Computed values

The (010) face of monoclinic CuPbF4 (C2/m, No. 12) (5.7 Å thick film) was studied in DFT (PBEsol), where its net magnetization equals 0.17 Bohr magnetons per atom.

The point defect La_Zr in cubic barium zirconate (Pm-3m, No. 221) (1/8 substitution) was studied in optB88-vdW, where its calculated maximum gap around the Fermi energy equals 3.052 eV and its calculated HOMO-LUMO gap equals 0.000 eV. In the lab, undoped BaZrO3 (cubic perovskite, Pm-3m) shows a band gap of 4.8 eV (powder, UV-visible spectroscopy).

A neutral Nb-on-Fe antisite (next to 6 Fe, 4 Nb and 2 Y) in YNb3Fe8 (P3m1) (36-atom cell) was studied in DFT (PBEsol), where its density of states within about 0.4 eV of the Fermi energy equals 1.262 states/eV per atom, its electron spin polarization in an energy window around EF equals -9.87 %, its net μ_spin per cell equals 18.68 μB and its largest on-site spin moment equals 1.313 μB.

Within hybrid DFT (HSE06), Cs2PbO2 (P-1) is found to have an a-axis lattice constant of 7.883 Å, a lattice constant b of 8.221 Å and a lattice constant c of 11.01 Å.

Within BLYP, Mo substituting for Co in Co2ZrSi2 (I4/mmm) (1 in 10) is found to have a density of states within about 0.4 eV of the Fermi energy of 0.660 states/eV per atom.

Within r2SCAN+D3(BJ), the point defect Ba_Fr in orthorhombic Pd3Fr2Te4 (Fmmm, No. 69) (1/8 substitution) is found to have a substitutional energy of -0.45 eV.

A sheet of HfSeTe (P-3m1) (3 layers) was studied in DFT-LDA (remark: doubtful), where its E_vac − EF equals 5.04 eV.

Within mBEEF, the point defect Cl_S in orthorhombic NaCNS (Pnma, No. 62) (1/8 substitution) is found to have a net μ_spin per cell of 1.008 μB and a largest on-site spin moment of 0.352 μB.

Within MACE-MPA-0 (machine-learned potential), the point defect Se_Ge (site 1 of 2) in germanium-III (1/48 substitution) is found to have a substitutional energy of -0.29 eV.

Al substituting for Ge (next to 1 Ge, 4 Si, 1 V and 4 W) in VW2Ge3Si3 (I4mm) (1 in 12) was studied in DFT (PBEsol), where its density of states within about 0.4 eV of the Fermi energy equals 0.298 states/eV per atom.

The (010) face of monoclinic Ga2Ca3Ge4 (C2/m, No. 12) (8.2 Å thick film) was studied in hybrid DFT (HSE06) (remark: doubtful: the cells may differ in a second way, such as a distortion that only some of them made, so their differences needn't come from the stated change), where its E_vac − EF equals 3.49 eV.

Within DFT (PBEsol), monoclinic FeVSc2O6 (P2_1/c, No. 14) (remark: doubtful) is found to have a formation energy of -2.71 eV atom⁻¹.

The neutral point defect V_Sn in trigonal SnIrCa (P31m, No. 157) (cell size N_atoms = 27) was studied in rev-vdW-DF2, where its density of states within about 0.4 eV of the Fermi energy equals 0.472 states/eV per atom.

Within TASK, Na4AgCl5 (R-3m) (remark: doubtful) is found to have a mh* (harmonic average over directions) of 2.839 m_e.

Within DFT (PBEsol), the (010) face of monoclinic Rb4CsF5 (C2/m, No. 12) (8.0 Å thick film) is found to have an ionization potential (IP) of 5.33 eV.

Within MACE-MPA-0 (machine-learned potential), the neutral point defect In_As (site 1 of 5) in monoclinic Ga2In2BAs5 (Cm, No. 8) (50-atom supercell, referenced to the pure elements) is found to have an E_form of 0.69 eV.

The point defect Ta_Hf in rhombohedral HfV2MgO6 (R3, No. 146) (1/4 substitution) was studied in DFT (r2SCAN), where its calculated maximum gap around the Fermi energy equals 0.609 eV and its calculated HOMO-LUMO gap equals 0.000 eV.

The (10-10) face of rhombohedral BiInCs2I6 (R-3, No. 148) (10.2 Å thick film) was studied in BEEF-vdW (remark: doubtful: it includes the strain energy of another functional's geometry), where its γ_surf equals 0.17 J m⁻².

cubic MnNaKH6 (F-43m, No. 216) was studied in DFT (r2SCAN), where its average electron effective mass equals 1.96 m_e.

Within PET-OMat-S (machine-learned potential), tetragonal GaTi5Sb2 (I4/mcm, No. 140) is found to have a bulk modulus B of 115 GPa.

The (100) face of monoclinic AgAu2Pd6 (C2/m, No. 12) (8.4 Å thick film) was studied in EAM (force field), where its γ_surf equals 1.64 J m⁻².

Within r2SCAN+rVV10, the point defect Sb_S (site 2 of 3) in monoclinic Zr2S3Te (C2/m, No. 12) (1/18 substitution) is found to have a calculated HOMO-LUMO gap of 0.000 eV.

The (010) face of orthorhombic copper(III) oxide (Fdd2, No. 43) (8.9 Å thick film) was studied in hybrid DFT (HSE06), where its calculated bandgap energy equals 1.46 eV.

Within DFT-LDA, P substituting for N (site 3 of 5) in InGa5N5Sb (P3m1) (1 in 15) is found to have a density of states within about 0.4 eV of the Fermi energy of 0.128 states/eV per atom.

A sheet of CdSn2O2Br2 (C2/m) (1 layer) was studied in SevenNet-l3i5 (machine-learned potential) (remark: doubtful: it includes the strain energy of another functional's geometry), where its formation energy equals -1.11 eV atom⁻¹.

Within DFT (r2SCAN), the (100) face of monoclinic Co2La2Mg3 (C2/m, No. 12) (14.9 Å thick film) is found to have an E_vac − EF of 2.97 eV.

Within vdW-DF3-opt1, the (001) face of cubic GaCo4Se8 (F-43m, No. 216) (15.0 Å thick film) is found to have a density of states within about 0.2 eV of the Fermi energy of 0.503 states/eV per atom.

The (100) surface of Zn2SiO4 (I-42m) (11.8 Å film) was studied in DFT-LDA, where its conduction band minimum below the vacuum level equals 5.73 eV.

The (001) face of monoclinic AuCsSe2S (C2/c, No. 15) (3.5 Å thick film) was studied in hybrid DFT (HSE06), where its calculated bandgap energy equals 2.97 eV.

A (101) film of Ta5Nb2 (about 10 Å thick ({710} on the underlying cubic axes), with V for the outermost Ta) was studied in DFT (r2SCAN), where its E_vac − EF equals 3.64 eV.

A (110) film of Ni2AgSi (about 8 Å thick (on the ordered crystal's own axes)) was studied in hybrid DFT (HSE06), where its density of states within about 0.2 eV of the Fermi energy equals 0.304 states/eV per atom.

The (001) face of tetragonal Mo2WO6 (P4_2/mnm, No. 136) (16.2 Å thick film) was studied in r2SCAN+rVV10, where its calculated bandgap energy equals 0.00 eV.